HSE06+D3(BJ) gives triclinic C10H14N4O3 (P-1, no. 2) a volume per atom of 9.4 Å3/atom. Experimentally, it has a volume of 9.83 Å³/atom (298 K, diffraction).
HSEsol gives MnGe (P6/mmm) (remark: doubtful) a volume per atom of 17.6 Å3/atom.
r2SCAN+rVV10 gives hexagonal SrAu3Ni2 (P6/mmm, no. 191) a volume per atom of 18.1 Å3/atom.
WC gives chalcopyrite MgGeP2 a volume per atom of 22.0 Å3/atom.
MACE-MPA-0 (machine-learned potential) gives rhombohedral LiIr2AgO6 (R3, no. 146) a volume per atom of 11.0 Å3/atom.
r2SCAN+D3(BJ) predicts that stibnite (Sb2S3) (biaxial ε∥ = -1.5%, (100) plane) has a volume per atom of 24.1 Å3/atom. In the lab, unstrained Sb2S3 (Pnma) shows a volume of 24.16 Å³/atom (diffraction).
r²SCAN predicts that tetragonal LiZr2Mo (P4/mmm, no. 123) has a volume per atom of 20.3 Å3/atom.
r²SCAN gives tetragonal WPd2NiGe2 (P-4m2, no. 115) a volume per atom of 14.9 Å3/atom.
HSE predicts that TiBi2ScO6 (R3) has a volume per atom of 12.9 Å3/atom.
HSE06+D3 gives monoclinic C4H8N2O3 (P21, no. 4) (external pressure of 3 GPa) a volume per atom of 7.2 Å3/atom. When C4H8N2O3 (P21) at ambient pressure is measured, the volume is 8.03 Å³/atom (90 K, diffraction).
r²SCAN predicts that rhombohedral Sc2InS (R-3m, no. 166) has a volume per atom of 20.9 Å3/atom.
r2SCAN+D3(BJ) gives GeH3BCl5PPb (P21/m) (at 1 GPa) a volume per atom of 23.9 Å3/atom.
PET-OMAD-S (machine-learned potential) gives monoclinic In3Al2As2Sb3 (Cm, no. 8) (biaxial ε∥ = -1%, (001) plane) a volume per atom of 29.3 Å3/atom.
GGA-PBEsol predicts that hexagonal Ni7CuIn4 (P-6m2, no. 187) has a volume per atom of 13.6 Å3/atom.
LDA+U gives hexagonal RbCoO2 (P63/mmc, no. 194) a volume per atom of 11.4 Å3/atom.
GGA-PBEsol gives rhombohedral YGa3B4O12 (R32, no. 155) (external pressure of 16 GPa) a volume per atom of 8.9 Å3/atom.
SevenNet-0 (machine-learned potential) predicts that B2 NiAl (Pm-3m) has a volume per atom of 12.0 Å3/atom. Experiment gives it a volume of 11.96 Å³/atom (diffraction).
GGA-PBEsol predicts that tetragonal CdSn2Te3 (I4/mmm, no. 139) has a volume per atom of 29.6 Å3/atom.
MACE-MPA-0 (machine-learned potential) gives tetragonal Fe5PtCoNi3 (P4mm, no. 99) (biaxial ε∥ = +0.8%, (001) plane) a volume per atom of 12.2 Å3/atom.
GGA-PBEsol predicts that Ag2HgSiSTe3 (Cm) has a volume per atom of 28.1 Å3/atom.
HSE gives HfVMoGa4 (I-4m2) a volume per atom of 15.5 Å3/atom.
GAM gives FeGa (Pm-3m) a volume per atom of 13.0 Å3/atom. When FeGa (R-3m) is measured, the volume is 13.33 Å³/atom (diffraction).
vdW-DF gives kesterite-type Cu2ZnGeTe4 (uniaxial strain ε = +0.5% along [001]) a volume per atom of 30.9 Å3/atom.
r²SCAN predicts that tetragonal Ti10Mn8FeCo (I4/mmm, no. 139) (remark: doubtful: the cells may be in different spin or electronic states, so their differences needn't come from the stated change) has a volume per atom of 12.9 Å3/atom.
GGA-PBEsol predicts that orthorhombic ZrNiSi3 (Cmmm, no. 65) (external pressure of 3 GPa) has a volume per atom of 14.5 Å3/atom.
HSE predicts that rhombohedral Ca2AuO2Cl (R-3m, no. 166) (biaxial ε∥ = -1%, (0001) plane) has a volume per atom of 18.8 Å3/atom.
HSEsol gives tetragonal Ti8W (I4/mmm, no. 139) a volume per atom of 16.6 Å3/atom.
GGA-PBEsol gives monoclinic Cu4Ag2Al9 (C2/m, no. 12) (uniaxial strain ε = +1.5% along [010]) a volume per atom of 14.8 Å3/atom.
r2SCAN+D4 gives orthorhombic C5H10CdN4O4S2 (P212121, no. 19) (external pressure of 2 GPa) a volume per atom of 10.0 Å3/atom.
PET-OMat-S (machine-learned potential) predicts that monoclinic SnGe5Se6 (P2/m, no. 10) has a volume per atom of 23.6 Å3/atom.
PET-OMat-S (machine-learned potential) predicts that Nb3Co8Pt (P3m1) (at 6 GPa) has a volume per atom of 12.2 Å3/atom.
r²SCAN predicts that trigonal Ta4Nb5 (P-3m1, no. 164) has a volume per atom of 18.0 Å3/atom.